| Crystal | Space group | Functional | Volume [Å³/atom] | expt. |
|---|---|---|---|---|
| Mo2PrKO8 | I-4 | r2SCAN | 15 | - |
| Ga2AuGd | Cmcm | r2SCAN | 19 | - |
| Zr3WP8O28 | P1 | r2SCAN | 15 | - |
| Y12Ni6Te | Im-3 | r2SCAN | 25 | - |
| CdZn3Se4 | Pmn21 | r2SCAN+rVV10 | 24 | - |
| Ta2Si | I4/mcm | r2SCAN | 16 | - |
| KAsSe2 | Cc | r2SCAN | 32 | KAsSe2 (P1): volume = 30.79 Å³/atom (diffraction) |
| AuY2Ge | Amm2 | r2SCAN | 24 | - |
| Zr2HfSi2 | P4/mbm | r2SCAN | 18 | - |
| AuPSe | Pnma | r2SCAN | 22 | - |
| SrO3 | Aea2 | HSE06 | 14 | - |
| Cd2TeSe | P-4m2 | r2SCAN+rVV10 | 31 | - |
| Pa3LiO8 | Pm-3m | HSE06 | 12 | - |
| CdSrO2 | Pnma | r2SCAN | 15 | - |
| InPd3C | Pm-3m | r2SCAN | 15 | - |
| Al2Ta3N | P4_132 | r2SCAN+rVV10 | 14 | - |